compound	symmetry	theory	remark	calculated band gap [eV]	experiment
LiMg₃Na₂Sb₃	P6̄, No. 174	DFT (PBEsol)	-	0.98	-
ilmenite-type O₃SnTi	-	G0W0 with spin-orbit coupling	-	2.85	band gap = 1.82 eV (powder, diffuse reflectance)
HNSr	R3m, No. 160	DD-r2SCANH with spin-orbit coupling	-	3.68	-
AlO₄Ta	I4₁md, No. 109	DD-r2SCANH with spin-orbit coupling	-	5.25	-
ILuS	R3̄m, No. 166	hybrid DFT (HSE06)	-	3.26	-
Tl2I3Br	I4mm	DD-RSH-CAM with spin-orbit coupling	-	2.35	-
Mg₅P₄Sr	P3̄m1, No. 164	hybrid DFT (HSE06)	-	1.89	-
ClNTh	R3̄m, No. 166	hybrid DFT (HSE06)	-	3.02	ClNTh (P4/nmm): band gap = 3.79 eV (UV-vis diffuse reflectance)
Li2TbGa	Fm-3m	hybrid DFT (HSE06)	4f levels left out	0.00	-
F₆Pb₂Sr	I4/mmm, No. 139	hybrid DFT (HSE06)	-	5.64	-
F₆Hg₃Zr	R3̄, No. 148	rev-vdW-DF2	-	2.16	-
CdP₄	P2₁/c, No. 14	hybrid DFT (HSE06)	-	0.95	band gap = 0.91 eV
PbZnTe2	P3m1	hybrid DFT (HSE06)	-	1.44	-
Sr6PbSn2Se9	Cm	hybrid DFT (HSE06)	-	2.25	-
NaZnNb3O9	Cc	hybrid DFT (HSE06)	-	3.84	-
CFLa	C2/m, No. 12	DFT (r2SCAN)	-	0.00	-
Cd₃O₆Te	R3̄, No. 148	r2SCAN+rVV10	-	1.40	-
CdPb₄Te₅	I4/m, No. 87	hybrid DFT (HSE06)	-	0.41	-
BeK₄Sb₂	R3̄m, No. 166	DFT (r2SCAN)	-	1.48	-
K₂MgO₆Se₂	R3̄m, No. 166	hybrid DFT (HSE06)	-	6.15	-
CrSe₂Tl	P3̄m1, No. 164	hybrid DFT (HSE06)	-	0.00	-
In₄K	I4/mmm, No. 139	DFT (r2SCAN)	-	0.00	-
F₂KOSc	P4/mmm, No. 123	hybrid DFT (HSE06)	-	5.61	-
F₃OSb	Cmc2₁, No. 36	hybrid DFT (HSE06)	-	4.39	-